First-principles data

Formula	Space group	Theory	Result	experimental value
CdZnSe2	P3m1	DFT (PBEsol)	m_e* 0.07 m0	-
cadmium metasilicate (CdSiO3)	R-3c	DFT (PBE)	calculated lowest direct bandgap 2.397 eV	CdSiO3 (P21/c): band gap 5.1 eV (powder, 10 K, synchrotron UV-VUV luminescence excitation edge)